- AlCu (P-6m2), (11-20) surface, 5.5 Å film: GGA-PBE (remark: doubtful) density of states N(E) averaged over approximately EF ± 0.2 eV 0.480 states/eV per atom
- Co2Pt3Ni (C2/m), (100) surface, slab thickness = 13.1 Å: GGA-PBEsol average nearest-neighbour interatomic distance 2.555 angstrom, slab thickness between the outermost nuclei 10.92 angstrom, minimum atomic pair distance r_min 2.529 angstrom
- BaPtSi3 (I4mm), (100) surface, slab thickness = 8.8 Å: GGA-PBEsol γ_surf 0.99 J/m²
- β-Sn3N4 (P63/m), (0001) surface, 6.9 Å film: GGA-PBEsol γ_surf 1.65 J/m²
- ordered CdSe0.75S0.25 (P-43m): PET-OMat-S (machine-learned potential) average volume per atom 28.9 Å3/atom
- willemite-II Si3N4, C atom occupying a N lattice site (CN), 6.25% C-doped: PBE+D3 total spin moment per cell 0.999 μB, highest spin magnetic moment among all atomic sites 0.346 μB
- Ga2ScInO6 (R3): r2SCAN0 calculated energy band gap 5.72 eV
- InCu3O2 (R-3m): GGA-PBEsol density of states N(E) averaged over approximately EF ± 0.2 eV 0.083 states/eV per atom
- ordered Zn0.5Hg0.5Te (R3m), (11-20) surface, slab thickness = 9.1 Å: r2SCAN+rVV10 calculated smallest direct gap 1.317 eV
- CdGeI4 (Pm), freestanding sheet, 2 monolayers: DFT-LDA energy of cleavage 0.20 J/m²
- cubic CaRbF3: GGA-PBE average volume per atom 18.4 Å3/atom; vs observed: volume = 17.56 Å³/atom (diffraction)
- ScHgGaO4 (R3m), (11-20) surface, slab thickness = 6.7 Å: GGA-PBE (remark: doubtful: it includes the strain energy of another functional's geometry) γ_surf 0.75 J/m²